crystal, space group, case, expt., method, remark, result
Ti2PtNiSi2, Pmn21, "Pd substituting for Pt, 1 in 4", -, AM05, doubtful: it includes the strain energy of another functional's geometry, substitution energy 0.54 eV
W3MoSi8, Immm, "(010) surface, 7.9 Å film", -, DFT-r2SCAN, -, work function 4.61 eV
SiO2, P6322, "S substituting for O (site 2 of 2), 1 in 24", -, DFT-PBE, -, substitution energy 4.26 eV
(11-20) trigonal MgCdS2 surface, P3m1, 6.2 Å slab, -, DFT-HSE06, -, electron affinity 3.32 eV
(010) orthorhombic Na3Ag2Cl5 surface, Immm, 8.3 Å slab, -, DFT-PBEsol, -, mean distance to the nearest neighbour 2.715 Å; distance between the film's outermost nuclei 5.755 Å; shortest distance between two atoms 2.675 Å
tetragonal Cs2PdCl4, P4/mmm, -, "a = 7.416, c = 4.679 Å (diffraction), density = 3.39 g/cm³ (tetragonal)", DFT-PBEsol, -, lattice constant a 7.380 Å; lattice constant c 4.619 Å; density 3.393 g/cm³; mean distance to the nearest neighbour 2.639 Å; mean distance from Cs to its 8 nearest neighbours 3.499 Å
InAlPAs, Pmm2, -, -, PET-MAD-S 1.6+D3(BJ) (machine-learned potential), -, shear modulus (Hill average) 34.46 GPa; Young's modulus (Hill average) 88.56 GPa; Poisson's ratio (Hill average) 0.285; longitudinal speed of sound in a polycrystal 5.157 km/s; transverse speed of sound in a polycrystal 2.828 km/s; elastic Debye temperature 326.1 K
tetragonal Sr2CoReO6, I4/m, -, "a = 5.566, c = 7.951 Å (rock-salt-ordered double perovskite)", DFT-PBE, not the ground state, lattice constant a 5.584 Å; lattice constant c 8.014 Å; density 6.864 g/cm³; mean distance to the nearest neighbour 2.075 Å; shortest distance between two atoms 1.923 Å
AlSc2N3, I4/mmm, -, -, DFT-PBE, -, calculated widest gap near the Fermi level 0.290 eV; calculated gap between filled and empty levels 0.290 eV
Sn3PbO4, -, sheet, -, DFT-PBE, doubtful: it includes the strain energy of another functional's geometry, formation energy -1.20 eV/atom
rhombohedral InGa4AlP6, R3, -, -, PBE0, -, calculated widest gap near the Fermi level 2.816 eV; calculated gap between filled and empty levels 2.816 eV
monoclinic Na4PdPtAs4, C2/m, -, -, DFT-PBE, -, density of states within about 0.4 eV of the Fermi level 0.183 states/eV per atom; energy of mixing from Na2PdAs2 and Na2PtAs2 in the Cmcm structure 2.519 meV/atom
rhombohedral FePdSi4, R-3m, "nickel on the palladium site, 1 of 4 replaced", -, DFT-PBEsol, -, substitution energy -0.33 eV
orthorhombic Pt2Si, Pnma, -, Pt2Si (I4/mmm): volume = 15.49 Å³/atom (diffraction), SevenNet-l3i5 (machine-learned potential), -, volume 15.1 Å³/atom
zinc blende HgS, -, -, "HgS (cinnabar, P3121): longitudinal speed of sound = 2.4 km/s, transverse speed of sound = 1.27 km/s; HgS (phase not stated): Debye temperature = 152 K (calorimetric, extrapolated to 0 K)", PBEsol+D3(BJ), -, longitudinal speed of sound in a polycrystal 3.285 km/s; transverse speed of sound in a polycrystal 1.339 km/s; elastic Debye temperature 155.1 K
(010) orthorhombic Ca2AgSi surface, Amm2, 3.9 Å slab, -, DFT (LDA), -, density of states within about 0.2 eV of the Fermi level 0.725 states/eV per atom